Simulation summary

| Compound | Space group | Case | Theory | Remark | Result | experiment |
|---|---|---|---|---|---|---|
| Sn2SeS | C2/m, monoclinic | - | PBEsol | - | volume per atom 24.9 Å³ per atom | - |
| cubic magnesium germanide | - | neutral missing germanium atom, Mg-rich environment, 24 atoms per supercell | PBEsol | doubtful | E_form 1.49 eV | - |
| HfWO4(0 1 0) surface | Cmmm, orthorhombic | 3.5 Å thin film | PET-OMat-S (machine-learned potential) | - | surface energy per unit area 1.46 J m⁻² | - |
| TiCoNi2Al2(11-20) surface | P3m1, trigonal | 8.2 Å thin film | PBE | - | density of states within about 0.2 eV of the Fermi energy 0.747 states/eV per atom | - |
| silicon carbide (SiC) | Pm, monoclinic | - | r²SCAN | - | lattice parameter a 5.483 Å; unit-cell parameter b 3.075 Å; c lattice constant 7.749 Å | - |
| HfNiSi | - | (110) slab, thickness ≈ 10 Å, indices referred to the ordered cell | PBEsol | - | calculated energy band gap 0.00 eV | - |
| cesium hexafluoroarsenate (CsAsF6) | R-3, rhombohedral | (11-20)-oriented surface, 11.1 Å thin film | LDA | - | calculated direct gap Eg,dir 5.510 eV | - |
| lithium trisulfide (Li2S3) | Cmc2_1, orthorhombic | - | MACE-MPA-0 (machine-learned potential) | - | volume per atom 20.0 Å³ per atom | - |
| PtPdGeSi | Pmn21 | (100) surface, 3.6 Å film | PBE | - | work function 4.74 eV | - |
| MgCdZn2S4(11-20) surface | R3m, rhombohedral | 9.8 Å thin film | HSE06 | - | valence band maximum below the vacuum level 6.71 eV | - |
| TaTi4C5 | R-3m, rhombohedral | - | PET-MAD-S 1.6 (machine-learned potential) | - | heat of formation -1.01 eV/atom | - |
| NaInTe2(1 0 1) surface | I4/mcm, tetragonal | 8.1 Å thin film | PBEsol | - | calculated direct gap Eg,dir 1.156 eV | - |
| Ta2Mo2CN(1 0 0) surface | I-4m2, tetragonal | 4.3 Å thin film | PBEsol | - | work function 4.14 eV | - |
| SnGeSSe | Pm, monoclinic | isolated sheet, 1-layer-thick film | HSE06 | - | calculated direct gap Eg,dir 1.947 eV | - |
| orthorhombic barium hydride(0 0 1) surface | - | 15.5 Å thin film | HSEsol | - | calculated energy band gap 3.44 eV | - |
| CoPtSi2 | Pmc2_1, orthorhombic | - | r²SCAN | - | density of states within about 0.4 eV of the Fermi energy 0.211 states/eV per atom | - |
| NbW6 | C2/m | (110) surface, 8.8 Å film | PET-OMat-S (machine-learned potential) | - | surface energy per unit area 3.35 J m⁻² | - |
| Mg2SSe | P-4m2 | neutral Se vacancy, 32-atom cell | PBEsol | - | average outward displacement of the defect's nearest neighbors -0.291 Å; largest displacement of a host atom 0.291 Å | - |
| Nb2MoN3(1 0 0) surface | Cmcm, orthorhombic | 8.8 Å thin film | r²SCAN+D3(BJ)-ATM | - | calculated energy band gap 0.00 eV | - |
| Zr2TaAu | Ama2, orthorhombic | - | PET-MAD-S 1.6 (machine-learned potential) | - | volume per atom 19.7 Å³ per atom | - |
| HfZrTi2S8 | P1, triclinic | - | PW91 | doubtful: it includes the strain energy of another functional's geometry | heat of formation -1.31 eV/atom | - |
| β-Mg2P2O7 | C2/m | neutral Mg vacancy, 33-atom cell, from the pure elements | PW91 | doubtful: it includes the strain energy of another functional's geometry | E_form 9.15 eV | - |
| In2AlSb3(11-20) surface | P3m1, trigonal | 4.5 Å thin film | PBEsol | - | electron affinity (EA) 3.76 eV | - |
| TiSiC2 | P3m1, trigonal | - | PBE | - | lattice parameter a 3.212 Å; c lattice constant 10.60 Å | - |
| LaAu | Cmcm | neutral B interstitial, under -0.5% of biaxial strain in the (001) plane, 24-atom cell, La-rich | PBEsol | - | E_form 1.15 eV | - |
| ThCo2As2 | - | (100) slab, ~8 Å thick, indexed on the ordered crystal's axes, outermost Co replaced by Ni | r²SCAN | - | magnetic moment 0.08 μ_B/atom | - |
| molybdenum mononitride (MoN) | P6_3/mmc, hexagonal | neutral oxygen interstitial, 32-site supercell | PBEsol | - | largest displacement of a host atom 0.327 Å | - |
| Sn5Ge4Si | Cm, monoclinic | gallium-for-tin substitution (site 3 of 5), 1 of 15 replaced | SevenNet-0 (machine-learned potential) | - | substitution energy -0.14 eV | - |
| Al2NP(11-20) surface | P3m1, trigonal | 3.5 Å thin film | PBEsol | - | electron affinity (EA) 3.17 eV | - |
| zinc-blende aluminum antimonide(1 1 0) surface | - | 6.5 Å thin film | PBEsol | doubtful | work function 4.92 eV | work function 4.86 eV ((110) face) |
| 1T-palladium ditelluride(10-10) surface | - | 10.5 Å thin film | PBEsol | doubtful | density of states within about 0.2 eV of the Fermi energy 0.293 states/eV per atom | - |
| Al2Ga2PAs2Sb | P2, monoclinic | - | r²SCAN | - | empirically predicted hardness HV 6.598 GPa; aggregate compressional wave velocity VP 5.451 km s⁻¹; aggregate shear-wave velocity VS 3.170 km s⁻¹; θD from elastic constants 364.7 K | - |